DFT results

Within DFT (r2SCAN), ZrMoN [P4/nmm] (+1% uniaxial strain along [110]) is found to have an EPC constant λ of 0.495 and an electronic mean free path at T = 300 K of 7.042 nm.
Ca3InO [Pm-3m] was studied in DFT (PBEsol), where its formation enthalpy equals -1.47 eV per atom.
Within DFT (r2SCAN), Ca9Te2Se [C2/m] is found to have a density of states within about 0.4 eV of the Fermi energy of 0.683 states/eV per atom.
Within DFT (r2SCAN), Zr2AlC MAX phase is found to have a mass per unit volume of 5.286 g/cm3, a ⟨dNN⟩ of 2.486 Å, an a-axis length of 3.319 Å, a unit cell dimension c of 14.59 Å and a mean bond length between the Zr site and its 3 nearest neighbours of 2.296 Å. Experiment gives it a density of 5.3 g/cm³ (theoretical density from lattice parameters) and a = 3.32, c = 14.56 Å.
Within DFT (r2SCAN), Cs2MgI2Cl2 [I4/mmm] (-0.75% uniaxial strain along [100]) is found to have a unit cell dimension c of 18.56 Å, a mass per unit volume of 3.905 g/cm3, a ⟨dNN⟩ of 2.987 Å, a shortest Cl–neighbor distance in the first coordination shell of 2.638 Å, a distance from Cl to its farthest first-shell neighbor of 2.669 Å and a mean transverse strain ε_trans of 0.253 %.
Within DFT (r2SCAN), orthorhombic La2ZnHg5Si2 [Amm2] is found to have a formation enthalpy of -0.34 eV per atom.
Cd2Hg3STe4 [Cm] (-2.4% uniaxial strain along [010]) was studied in PBEsol0+SOC, where its calculated Eg (direct) equals 0.674 eV, its ΔE vs. the undeformed cell equals 2.889 meV per atom and its σ (uniaxial, tension positive) equals -1.245 GPa.
RbLiSO4 [F-43m] was studied in SevenNet-0 (machine-learned potential), where its softest optical mode frequency at q = 0 (negative if unstable) equals -89.99 cm⁻¹.
tetragonal ZrW3Ge2 [I4mm] was studied in DFT (PBEsol) (remark: without LO-TO splitting), where its highest-frequency Γ mode without LO–TO splitting equals 276 cm⁻¹.
Within mBEEF, Ti2Rh [I4/mmm] (-1% uniaxial strain along [001]) is found to have a cell volume per atom of 15.0 Å^3/atom.
Within TPSS, tetragonal HfZrInGa [P4mm] is found to have a density of states within about 0.2 eV of the Fermi energy of 0.680 states/eV per atom and an average band velocity magnitude at EF of 4.174 10⁵ m/s.
Within TPSS, rhombohedral ThNF [R-3m] (+2.25% biaxial strain in the (0001) plane) is found to have a calculated band gap Eg of 2.32 eV. Experimentally, unstrained ThNF (R-3m) has a band gap of 3.0 eV (approximate experimental value).
Within hybrid DFT (HSE06), orthorhombic MnFeCoSn [Pmmm] (remark: doubtful: it relaxed to a cell whose proportions differ from the given one's by over 8%) is found to have a softest optical mode frequency at q = 0 (negative if unstable) of 127.1 cm⁻¹.
tetragonal CsAgCl2 was studied in DFT (PBEsol), where its softest optical mode frequency at q = 0 (negative if unstable) equals 29.21 cm⁻¹, its average high-frequency dielectric constant equals 3.365, its long-wavelength refractive index n∞ averaged over polarisation directions equals 1.834 and its Δn (ne − no) equals -0.051.
Within DFT (PBEsol), BaSrCdAs2 [Cmc21] is found to have a softest optical mode frequency at q = 0 (negative if unstable) of 61.42 cm⁻¹.
Zr2GaP [Cmcm] was studied in DFT (r2SCAN) (remark: without LO-TO splitting), where its highest-frequency Γ mode without LO–TO splitting equals 399 cm⁻¹.